Calculated properties

We ran PET-MAD-S 1.6 (machine-learned potential) on In$_2$Al$_3$P$_4$As (R3m, no. 160) and found that its G$_H$ is 37.37 GPa, its E$_{VRH}$ is 95.28 GPa, its stiffness matrix element C11 is 127.3 GPa, its stiffness matrix element C12 is 46.12 GPa, its stiffness matrix element C13 is 36.74 GPa and its stiffness matrix element C33 is 141.0 GPa.
When ZrMg (Pm-3m) is calculated with DFT-PBEsol, the bulk modulus is 75 GPa.
We ran DFT-r2SCAN on AgMnOF$_3$ (P2$_1$, no. 4) and found that its net spin moment is 0.50 μ_B/atom.
We ran revPBE+D3 on Al$_2$PAs (R3m, no. 160) (keeping the Ga$_2$PAs lattice) and found that its computed E$_g$ is 1.58 eV.
We ran DFT-PBEsol on B2 MnV and found that its average DOS within approximately ±0.2 eV of the Fermi level is 0.368 states/eV per atom, its avg. Fermi velocity v$_F$ is 5.078 10⁵ m/s, its G$_H$ is 130.2 GPa, its E$_{VRH}$ is 335.5 GPa, its stiffness matrix element C11 is 525.3 GPa and its stiffness matrix element C12 is 132.9 GPa.
We ran DFT-PBEsol on pre-perovskite PbTiO$_3$ (I4/m, no. 87) and found that its unit-cell parameter a is 12.38 angstrom, its lattice parameter c is 3.766 angstrom, its ρ is 6.972 g cm⁻³ and its mean distance to the closest neighbouring atom is 1.914 angstrom. In experiments on it, a = 12.385, c = 3.82 Å (293 K, diffraction). In experiments on PbTiO3 (macedonite, tetragonal perovskite, P4mm), the density is 7.82 g/cm³.
We ran DFT-r2SCAN on Ru$_2$Nb$_3$N$_5$ (R-3m, no. 166) (remark: doubtful) and found that its ΔE$_f$ is -0.49 eV per atom.
We ran PBE+D3(BJ) on Ga$_5$PAs$_4$ (R3m, no. 160) (+0.5% (0001) biaxial strain) and found that its hole effective mass (harmonic mean over directions) is 0.094 m_0.